compound  symmetry  system  theory  remark  result  measured
MgRh3In3  R-3m  -  r²SCAN+rVV10  -  bulk modulus B 138 GPa  -
Fe3Al3Sn2  P-1  -  r2SCAN  -  bulk modulus B 94 GPa  -
SrAl4O7  C2/c  -  an estimate of Ce³⁺'s light (r²SCAN+U ΔSCF and a learned potential's force constants)  -  estimated ΔE_Stokes(Ce³⁺) 0.18 eV; estimated PL linewidth of each Ce(III) doublet component at T = 300 K 174 meV  -
Ba5Y8Zn4O21  I4/m  -  r2SCAN  -  volume per atom 14.2 Å^3/atom  -
orthorhombic GeS  Pnma  -  QSGW with the vertex  -  bandgap Eg (QSGW + vertex) 1.93 eV; minimum direct band gap from QSGW with vertex corrections 2.00 eV  band gap 1.77 eV (B16), smallest direct gap 1.6 eV (single crystal, room-temperature absorption)
Nb3AlC2  P6_3/mmc  N in an interstitial position (N_i)  r2SCAN  -  binding energy of a single interstitial N atom 1.25 eV; relaxation volume of one N interstitial 3.5 Å³; ΔM_tot of the cell on adding one N atom 0.00 μB  -
Ti2Nb2C3  C2/m  -  r2SCAN  -  formation energy per atom -0.81 eV atom⁻¹  -
Ra2Pb(AsO4)2  R-3m  -  HSE06 with spin-orbit coupling  -  HSE06 direct–fundamental gap difference including SOC 0.15 eV; HSE06 band gap reduction due to spin-orbit coupling 0.48 eV  -
Li2Ti4O9  P-3c1  (10-14) surface  r2SCAN  may be polar  specific surface energy 1.18 J m-2  -
Cu2ScTe3  C2/m  -  r²SCAN+rVV10  -  formation energy per atom -0.64 eV atom⁻¹  -
LiCuCl4  P2_1/c  (111)-oriented surface  r²SCAN+rVV10  -  specific surface energy 0.27 J m-2  -
La4Al3O10  I4/mmm  -  r2SCAN  -  particle elongation (Gibbs–Wulff construction) 1; flatness of the equilibrium crystal habit 1.317; weighted surface energy of the Wulff shape 1.22 J m-2; E_f of a 5 nm nanoparticle -3.406 eV atom⁻¹; equilibrium crystal shape (ECS) sphericity Ψ 0.92  -